According to DFT-PBEsol, C substituting for N (site 5 of 6) in LaBN2 [P-1] (1 in 12) has an a of 6.527 Å, a unit cell dimension b of 6.886 Å, a unit-cell edge length c of 7.780 Å, a mean nearest-neighbor distance dNN of the dopant site of 1.512 Å and a ΔV_atom/V_atom of 0.798 %. At the DFT-PBE level, InGaO₃ [No. 194] shows an a of 3.365 Å and a unit-cell edge length c of 12.21 Å. In the lab, InGaO3 (P63/mmc) shows a = 3.31, c = 12.039 Å (database record of J. Inorg. Nucl. Chem. 30). At the DFT (LDA) level, a free-standing 2D crystal of CdI2-type HfS₂ (2-layer-thick film) shows a VBM depth below vacuum of 6.5 eV. At the rVV10 level, the cubic GeTe(100) surface (film 18.0 angstroms in thickness) (remark: doubtful: it includes the strain energy of another functional's geometry) shows a surface formation energy of 0.3 J m⁻². At the LAK level, LaPd₂P₂ [No. 69] shows a calculated band gap of 0.0 eV. At the optB86b-vdW level, a (001)-cut slab of MoSi₂ (film thickness ~8 Å) shows a work function of 4.6 eV. According to r²SCAN+rVV10, a sheet of WMoO6 [Pmn21] (2 layers) has a cleavage energy of 0.4 J m⁻². At the DFT-PBEsol level, the NiAgCu₂(110) surface [No. 99] (film 3.8 angstroms in thickness) shows a work function of 4.9 eV. According to HSE06@PBE, the neutral point defect V(O) (site 2 of 3) in Sn₃GeO₈ [No. 65] (simulation box of 24 atoms) has a calculated largest energy gap near the Fermi level of 2.670 eV and a calculated occupied-unoccupied gap of 2.670 eV. At the DFT (LDA) level, the neutral point defect Teᵢ in Mo₂S₂SeTe [No. 156] (24-atom simulation cell, with respect to the elemental phases) (remark: doubtful: it includes the strain energy of another functional's geometry) shows an E_f of 2.3 eV. According to DFT-PBE, a neutral Si vacancy (site 9 of 9) in GeSi9 [Cm] (30-atom cell, Si-rich) (remark: doubtful: it includes the strain energy of another functional's geometry) has an E_f of 3.1 eV. According to DFT-PBEsol, the NiCo₂Si₆(112̄0) surface [No. 164] (film 3.8 angstroms in thickness) has a surface formation energy of 1.8 J m⁻². At the PET-MAD-S 1.6 (machine-learned potential) level, the point defect Ag(Mg) (7-fold site) in Mg₃Sb₂ [No. 164] (substitution level 1/18) shows a ΔE_sub of 1.0 eV. At the DFT (LDA) level, the theta-TaN(112̄0) surface [No. 187] (film 10.2 angstroms in thickness) shows a work function of 4.7 eV. When TaN (phase not stated) is measured, the work function is 4.3 eV (film, approximate, gate metal). According to DFT (LDA), D019 Ni₃Sn has a D(E) averaged from about 0.4 eV below to about 0.4 eV above EF of 0.831 states/eV per atom. At the DFT (LDA) level, the CaFe₂PAs(100) surface [No. 107] (film 5.9 angstroms in thickness) (remark: doubtful) shows a work function of 4.2 eV. According to DFT-PBEsol, the Mg₄CdO₅(010) surface [No. 71] (film 4.4 angstroms in thickness) has a surface formation energy of 0.8 J m⁻². According to DFT-PBE, a (112̄0)-cut slab of GaAlP₂ (film thickness ~8 Å, {110}-oriented with respect to the parent cubic axes, Sb in place of the outermost P) has a VBM depth below vacuum of 4.2 eV. According to DFT-PBEsol, the point defect Ga(Sn) (next to 1 Si and 3 Sn) in Sn₂GeSi [No. 160] (substitution level 1/14) (remark: doubtful: it includes the strain energy of another functional's geometry) has a ΔE_sub of -0.3 eV. According to PET-MAD-S 1.6+D3(BJ) (machine-learned potential), the point defect Au(Cd) in chalcopyrite CdSnSb₂ (+0.75% (001) epitaxial strain, dopant fraction 1/8) has a ΔE_sub of 0.6 eV. According to DFT-PBE, the ScNbSi₄(010) surface [No. 38] (film 5.5 angstroms in thickness) has a work function of 4.4 eV. According to PBE+D3(BJ), the neutral point defect V(Te) (site 8 of 9) in a sheet of Bi₂Sb₄Te₉ (30-atom simulation cell, with respect to the elemental phases) (remark: doubtful: it includes the strain energy of another functional's geometry) has an E_f of 1.5 eV. According to PET-MAD-S 1.6 (machine-learned potential), Rb2PtI6 [Fm-3m] has a B0 of 11 GPa. At the PBE0 level, the (010) surface of InScAl2O6 [P21/c] (7.7 Å film) shows an electron affinity χ of 3.5 eV. According to rev-vdW-DF2, the point defect P(As) in Ag₃AsO₄ [No. 218] (substitution level 1/4) has a D(E) averaged from about 0.4 eV below to about 0.4 eV above EF of 0.080 states/eV per atom. At the AM05 level, Cd₂Hg₆SSeTe₆ [No. 6] (remark: doubtful: it includes the strain energy of another functional's geometry) shows an alloy formation enthalpy from the Pmm2 parent compounds Cd₈SSeTe₆ and Hg₈SSeTe₆ of 2.778 meV/atom. At the DFT-PBEsol level, a neutral Al vacancy (next to 1 As and 3 P) in Al2PAs [R3m] (under -1% of biaxial strain in the (0001) plane ({111} on the underlying cubic axes), 28-atom cell) (remark: doubtful: the moment doesn't fit the electron count, so bands are partly filled on this k-mesh) shows a total spin moment per cell of 1.663 μ_B and a maximum atom-resolved spin moment of 0.141 μ_B. At the DFT-PBEsol level, the In₂BSb₃(100) surface [No. 44] (film 6.3 angstroms in thickness) shows a D(E) averaged from about 0.2 eV below to about 0.2 eV above EF of 0.265 states/eV per atom. According to DFT-PBE, KNaLi₂Se₂ [No. 99] ((001) biaxial strain, ε∥ = +1%) has a calculated largest energy gap near the Fermi level of 2.146 eV and a calculated occupied-unoccupied gap of 2.146 eV. According to DFT-r2SCAN, the point defect Ni(Au) in AuLi₃ [No. 225] (substitution level 1/8) has a D(E) averaged from about 0.4 eV below to about 0.4 eV above EF of 0.322 states/eV per atom. According to DFT-PBEsol, a neutral B interstitial in NbRu3Al2 [Cmmm] (24-atom cell) has a D(E) averaged from about 0.4 eV below to about 0.4 eV above EF of 0.191 states/eV per atom. At the DFT-PBE level, the polar orthorhombic ZrO₂(100) surface (film 8.0 angstroms in thickness) shows a calculated lowest direct band-gap energy E_dir of 3.736 eV. In experiments on bulk ZrO2 (monoclinic, P21/c), the smallest direct gap is 5.3 eV (electron energy loss spectroscopy).